We ran r2SCAN+rVV10 on CdPdCl$_{4}$ (#113) and found that its volume is 24.4 Å³/atom. When KLiSe (#129) is calculated with DFT (r2SCAN), the volume is 24.4 Å³/atom. Measurements on it find a volume of 24.62 Å³/atom (diffraction). We ran hybrid DFT (HSE06) on Li$_{5}$CuS$_{3}$ (#129) and found that its computed least direct gap is 3.05 eV. When matlockite-type BaIF (P4/nmm) is calculated with an optimally tuned hybrid with spin-orbit coupling, the computed band gap is 6.01 eV. When W$_{2}$Fe$_{3}$Si (#194) (spin-paired calculation) is calculated with DFT (r2SCAN), the shear modulus is 132 GPa and the Young's modulus is 349 GPa. We ran DFT-PBE on rhabdophane-type lanthanum(III) phosphate and found that its net moment is 0.00 μB/atom. We ran r2SCAN+rVV10 on Fr2Ac3SbPo4 (R-3m) and found that its volume is 46.9 Å³/atom. When CaBi$_{2}$Te$_{2}$S$_{2}$ (#166) is calculated with HSE06 with spin-orbit coupling, the computed band gap is 0.32 eV. When Zn$_{2}$Si$_{2}$As$_{3}$P (#5) is calculated with DD-RSH-CAM with spin-orbit coupling, the computed band gap is 1.75 eV. We ran DFT (r2SCAN) on SrNi$_{2}$Zn$_{2}$ (#139) and found that its volume is 17.5 Å³/atom. When pyrite-type SiN$_{2}$ is calculated with DFT (r2SCAN), the bulk modulus is 352 GPa. As measured, it has a bulk modulus of 354 GPa. We ran r2SCAN+D4 on Ti2RhIrBi2 (P-4m2) and found that its energy of formation is -0.58 eV/atom. We ran hybrid DFT (HSE06) on Na$_{3}$YO$_{3}$ (#221) and found that its computed band gap is 3.19 eV. We ran DFT (r2SCAN) on KSr2Nb3O10 (Amm2) and found that its volume is 14.6 Å³/atom. When scheelite-type barium molybdate(VI) (#88) is calculated with r2SCAN+U, the computed band gap is 4.53 eV. In the lab, it shows an optical gap of 4.5 eV (scheelite, powder, ball-milled 5 h at 500 rpm, crystallite size 24 nm, UV-Vis absorption). When KVCl3 (P-1) is calculated with r2SCAN+rVV10, the energy of formation is -2.01 eV/atom. As measured, KVCl3 (phase not stated) has a formation enthalpy of -235.1 kcal/mol.